* beta-diindium triselenide (R-3m): vdW-DF-C09 cell volume per atom 25 Å^3/atom; vs observed: volume 27.85 Å³/atom (diffraction)
* Cd2HgS3 (I-4m2), -2% biaxial strain in the (001) plane: DFT (r2SCAN) cell volume per atom 25 Å^3/atom
* CoRb2Te2O6 (C2/m): PBE+U cell volume per atom 18 Å^3/atom
* NaSe2NbO7 (Cmcm): PBE+D3(BJ) cell volume per atom 14 Å^3/atom